DFT results

We ran r²SCAN on hexagonal In2GaAlO6 (space group P-6m2) and found that its D_calc is 6.27 g cm⁻³, its energy relative to competing phases is 19 meV atom⁻¹ and its atomisation energy per atom is 5.08 eV atom⁻¹.
We ran r²SCAN+rVV10 on rhombohedral Na2ScSbSe4 (space group R-3m) and found that its formation energy per atom is -1.28 eV atom⁻¹.
In the lab, Y2CoMnO6 (P21/c) shows a static permittivity of 16 (polycrystal, infrared reflectivity). We ran HSE06 on monoclinic Y2CoMnO6 (space group P2_1/c) and found that its total (electronic + ionic) dielectric constant is 17.9.
When monoclinic Rb2Na2Bi2Ge2O7(CO3)2 (space group C2) is calculated with r²SCAN, the formation energy per atom is -1.73 eV atom⁻¹.
We ran HSE06 on BaB4N5H (space group P21/c) and found that its theoretical direct gap Eg^dir is 3.78 eV.
When PdHfO4 (space group P2/c) is calculated with r²SCAN, the volume is 11.4 Å³/atom.
We ran r²SCAN on CaIr2Si2 (space group I4/mmm) and found that its volume is 16.6 Å³/atom.
When monoclinic LaGdUO6 (space group P2_1/m) is calculated with HSE06, the theoretical Eg is 3.19 eV.
When orthorhombic Pd5InAl2 (space group Pbam) is calculated with r²SCAN+rVV10, the bulk modulus B is 166 GPa.
When the (110) cubic VTc2As surface (space group Fm-3m) is calculated with r²SCAN+rVV10, the work function φ is 4.51 eV.
When triclinic LiHgZn2AlS5 (space group P1) is calculated with HSE06, the theoretical Eg is 3.21 eV.
In the lab, MoSe2 (2H, P63/mmc) shows an electronic permittivity of 17.1 (in the basal plane, infrared reflectivity). When MoSe2 (space group P31m) is calculated with r²SCAN, the electronic contribution to the dielectric constant from r2SCAN is 18.06.
When orthorhombic CdP8N14 (space group Cmce) is calculated with r²SCAN+rVV10, the shear modulus μ is 93 GPa and the Young modulus is 229 GPa.
We ran r²SCAN on orthorhombic GaBAs2 (space group Pna2_1) and found that its bulk modulus B is 100 GPa.
When rhombohedral LiZr3C2O2 (space group R-3m) is calculated with r²SCAN, the formation energy per atom is -1.98 eV atom⁻¹.
We ran r²SCAN on rhombohedral CoOs3Si4 (space group R3) and found that its D_calc is 12.00 g cm⁻³, its energy relative to competing phases is 42 meV atom⁻¹, its atomisation energy per atom is 6.33 eV atom⁻¹ and its density of states at the Fermi level is 0.35 per eV per atom.
When the (112) tetragonal IrPt3Si2 surface (space group P-4m2) is calculated with PBEsol, the work function φ is 5.15 eV.
We ran r²SCAN on monoclinic Cs2GeSe3 (space group C2/m) and found that its formation energy per atom is -1.07 eV atom⁻¹.
When tetragonal CoMnN2 (space group I-42d) is calculated with r²SCAN, the largest local moment is 2.24 μB, the magnetization is 0.00 T and the magnitude of the spin polarization at the Fermi level is 97 %.
We ran r²SCAN on rhombohedral Ni8GaAl (space group R-3m) and found that its shear modulus μ is 88 GPa and its Young modulus is 232 GPa.
We ran HSE06 on GdSi62N (space group R3m) and found that its theoretical Eg is 0.60 eV.
We ran r²SCAN on La3Si2 (space group R-3) and found that its formation energy per atom is -0.66 eV atom⁻¹.
When hexagonal TaFe3 (space group P6_3/mmc) (compare: mixture) is calculated with PBEsol, the DFT energy gap at the PBEsol level is 0.00 eV.
We ran r²SCAN on hexagonal Ga4SeS3 (space group P6_3/mmc) and found that its formation energy per atom is -0.75 eV atom⁻¹.